L12 ErPt3 was studied in AM05, where its a equals 4.030 Å. Measurements on it find a = 4.05 Å (ordered Cu3Au type).
Within PBE0, Magnéli phase Ti4O7 is found to have an a of 5.648 Å, a unit-cell parameter b of 6.937 Å, a cell length c of 7.118 Å, a unit-cell parameter α of 63.56 °, a unit-cell angle β of 71.07 ° and a γ of 75.54 °. Measurements on Ti4O7 (P-1) find a = 5.593 Å (X-ray diffraction, on the paper's own axes).
Within revPBE, ErPt2 [Fd-3m] is found to have an a of 7.696 Å. Experimentally, it has a = 7.575 Å (diffraction).
Within r²SCAN, zinc-blende HgSe [F-43m] is found to have an a of 6.180 Å. Experiment gives it a = 6.084 Å (zincblende, 298 K).
Within vdW-DF-cx, NbPt3 [P21/m] is found to have an a of 4.880 Å, a unit-cell parameter b of 5.549 Å, a cell length c of 9.302 Å and a unit-cell angle β of 100.69 °. Measurements on NbPt3 (P21/m) find b = 5.537 Å (on the paper's own axes).
Within optB86b-vdW, rutile MnF2 [P42/mnm] is found to have an a of 4.880 Å and a cell length c of 3.306 Å. As measured, it has a = 4.873 Å (rutile).
Eu3S4 [I-43d] was studied in GGA-PBEsol, where its a equals 8.398 Å. Experiment gives it a = 8.537 Å (Th3P4 type).
Within GGA-PBEsol, Co2Al5 [P63/mmc] is found to have an a of 7.609 Å and a cell length c of 7.521 Å. Experimentally, Co2Al5 (P63/mmc) has a = 7.656, c = 7.593 Å (D8_11).
Within optB88-vdW, ZnO is found to have an a of 3.262 Å and a cell length c of 5.278 Å. In experiments on it, a = 3.25, c = 5.2 Å.
Within vdW-DF3-opt2, K3SmAs2S8 [C2/c] is found to have an a of 10.329 Å, a unit-cell parameter b of 18.556 Å, a cell length c of 8.725 Å and a unit-cell angle β of 116.40 °.
Within r²SCAN+D3, KLuW2O8 [C2/c] is found to have an a of 10.569 Å, a unit-cell parameter b of 10.206 Å, a cell length c of 7.459 Å and a unit-cell angle β of 130.73 °. In experiments on it, a = 10.576, b = 10.214, c = 7.487 Å (single crystal, single-crystal X-ray diffraction, on the paper's own axes).
Heusler Ru2TiSn [Fm-3m] was studied in AM05, where its a equals 6.212 Å.